DFT results

YTiH₆ (Fm3̄m) was studied in DFT-PBEsol, where its density of states within about 0.2 eV of the Fermi level equals 0.630 states/eV per atom, its spin polarisation near the Fermi level equals 88.51 % and its largest spin moment on one atom equals 0.671 μB.
Within PET-MAD-S 1.6 (machine-learned potential), CdGa₄Sb₄Se (R3m) ((0001) in-plane biaxial strain of -1.6%) is found to have an energy relative to the unstrained cell of 4.871 meV/atom and a mean in-plane stress, positive in tension of -1.737 GPa.
V₆MnCo (Cmmm) (7.5 GPa) was studied in HISS, where its density of states within about 0.4 eV of the Fermi level equals 0.621 states/eV per atom.
MgCd₄Zn₃S₈ (P3m1) was studied in GAM (remark: doubtful: it includes the strain energy of another functional's geometry), where its formation energy equals -0.62 eV per atom.
Within DFT (LDA), NbW₃C₄ (Fmm2) is found to have a density of states within about 0.2 eV of the Fermi level of 0.361 states/eV per atom.
C₂₂H₁₂S₄ (P1̄) (1 GPa) was studied in MS0 (remark: doubtful), where its mean electron effective mass equals 3.68 electron masses.
Pd₆AuCu (P4/mmm) was studied in DFT-HSE06, where its shear modulus (Hill average) equals 37.91 GPa, its Young's modulus (Hill average) equals 105.7 GPa, its elastic constant C11 equals 191.5 GPa, its elastic constant C12 equals 159.8 GPa, its elastic constant C13 equals 147.4 GPa and its elastic constant C33 equals 197.6 GPa.
In experiments on TaP (I41md), the bulk modulus is 225 GPa (synchrotron XRD in a diamond anvil cell). TaP (P63/mmc) was studied in DFT-r2SCAN, where its bulk modulus equals 158 GPa.